Calculated properties

Co5Fe2 [C2/m] by N12 => net moment 1.80 μB per atom
CaLa2CoO6 [R-3] by DFT (LDA) => net moment 0.10 μB per atom
PuGa2 [P6/mmm], biaxially strained by +0.75% in the (11-20) plane by DFT (r2SCAN) => net moment 1.89 μB per atom
SrV2MoO8 [C2/m], -0.75% biaxial strain in the (010) plane by hybrid DFT (HSE06) => net moment 0.17 μB per atom
SmCsSe2 [R-3m] by SCAN+rVV10 => net moment 1.25 μB per atom
FeCoPd2 [Pmmm] by WC => net moment 1.37 μB per atom
Ca2CrSbO6 [C2/m], ferromagnetic alignment by PBEsol+U => net moment 0.30 μB per atom [expt.: Ca2CrSbO6 (P21/c): saturation moment per atom = 0.236 μB (powder, 5 K, magnetometry)]
Co3NiAl2 [Cm], +1.6% biaxial strain in the (100) plane, other dimensions held by hybrid DFT (HSE06) => net moment 0.99 μB per atom